Li4WO5 (No. 79) by DFT (r2SCAN) => B0 77 GPa
ScMg5 (Cmmm) by DFT (r2SCAN) => B0 43 GPa
Bi4O7 (No. 2) by DFT (r2SCAN) => B0 80 GPa [experiment: bulk modulus 101 GPa (synchrotron powder XRD in a diamond anvil cell)]
Hf3Tc2Ni (P4/mmm) by DFT (r2SCAN) => B0 180 GPa
Ti4AlSi7 (No. 119) by DFT (r2SCAN) => B0 136 GPa
famatinite (Cu3SbS4) by DFT (r2SCAN) => B0 77 GPa
La4GaI5 (No. 12) by r2SCAN+rVV10 => B0 24 GPa
simonite TlHgAs3S6 by r2SCAN+rVV10 => B0 21 GPa
ZnBe2S3 (Cc) by r2SCAN+rVV10 => B0 93 GPa
Mn4FeGe (No. 8) by DFT (r2SCAN) => B0 80 GPa
Fe4Co8Ga3Si (No. 166) by DFT (r2SCAN) => B0 213 GPa
cavoite (CaV3O7) by r2SCAN+U => B0 59 GPa
anti-CdCl2-type Cs2O by r2SCAN+rVV10 => B0 14 GPa
diamond (C) by DFT (r2SCAN) => B0 451 GPa [experiment: bulk modulus 442 GPa (diamond, isothermal)]
Nb2AlB6 (No. 191) by DFT-PBEsol => B0 246 GPa
CaIrGe2 (No. 71) by DFT (r2SCAN) => B0 105 GPa
Pd5Se8 (No. 2) by DFT (r2SCAN) => B0 19 GPa
Nb3MoO8 (Cm) by r2SCAN+U+rVV10 => B0 168 GPa
Nb2Cr2C3 (No. 12) by DFT-PBEsol => B0 256 GPa
Er2MgSe4 (No. 227) by r2SCAN+rVV10 => B0 61 GPa
K3InP2 (No. 72) by DFT (r2SCAN) => B0 20 GPa
Sr8YMn15Sb16 (Cm) by r2SCAN+rVV10 => B0 46 GPa
Sc3TaN4 (Pm-3m) by DFT (r2SCAN) => B0 253 GPa
Ti10Ga3As3 (No. 189) by DFT (r2SCAN) => B0 137 GPa